Calculated properties

Crystal, Symmetry, Method, Volume per atom [Å³ per atom], observed
intermetallic MgSc₃Fe₂, No. 123, SevenNet-0 (machine-learned potential), 18.1, -
indium monoselenide, No. 8, vdW-DF2, 33.8, -
In₂AuPdZr₂Mg₂, No. 115, r2SCAN meta-GGA, 19.8, -
Ca2Co2BC, Imma, r2SCAN meta-GGA, 16.2, -
Ta₃WSe₈ (tantalum tungsten selenide), No. 8, rVV10, 22.5, -
Hf3Cr3AsP2, P-62m, r2SCAN+rVV10, 14.5, -
intermetallic Zr₆Fe₇, No. 166, EAM (force field), 15.0, -
PuTe, Fm-3m, DFT (PBEsol), 29.4, volume 29.55 Å³/atom (diffraction)
AuAsO₄, No. 82, vdW-DF, 14.5, -
Na₂KH₃Cl₆, No. 12, r2SCAN meta-GGA, 25.1, -
AuAg4In, Cmmm, SevenNet-0 (machine-learned potential), 18.7, -
InGa2Sc3N6, Amm2, PET-OMat-S (machine-learned potential), 13.2, -
CuS, F-43m, MACE-MPA-0 (machine-learned potential), 18.0, "CuS (P63/mmc): volume 16.82 Å³/atom (55 K, diffraction)"
intermetallic Sc₄IrCu₂Al, No. 166, DFT (PBEsol), 17.1, -
Ir₂CeB₂C, No. 139, SG4, 12.5, volume 12.79 Å³/atom (diffraction)
BaHfSe3, P-1, HSE06 hybrid DFT, 29.0, -
ordered TaSe₂.₂₅S₀.₇₅, No. 6, rev-vdW-DF2, 20.8, -
intermetallic Co₆Pd₂FeNi, No. 38, DFT (PBEsol), 11.5, -
orthorhombic Cu2GeSe3, Imm2, DFT-LDA, 20.7, "Cu2GeSe3 (Cc): volume 21.48 Å³/atom (293 K, diffraction)"
intermetallic Ca₂Pd₂Bi, No. 15, r2SCAN meta-GGA, 23.4, -
Zn₄Mg₂Se₄TeS, No. 8, MACE-MPA-0 (machine-learned potential), 25.2, -
intermetallic MnFe₈Pd₃, No. 47, SevenNet-0 (machine-learned potential), 12.9, -
intermetallic Au₈CuSn₂, No. 12, DFT (PBEsol), 18.2, -
ordered In₀.₅Ga₀.₅S, No. 12, MACE-MPA-0+D3(BJ) (machine-learned potential), 24.8, -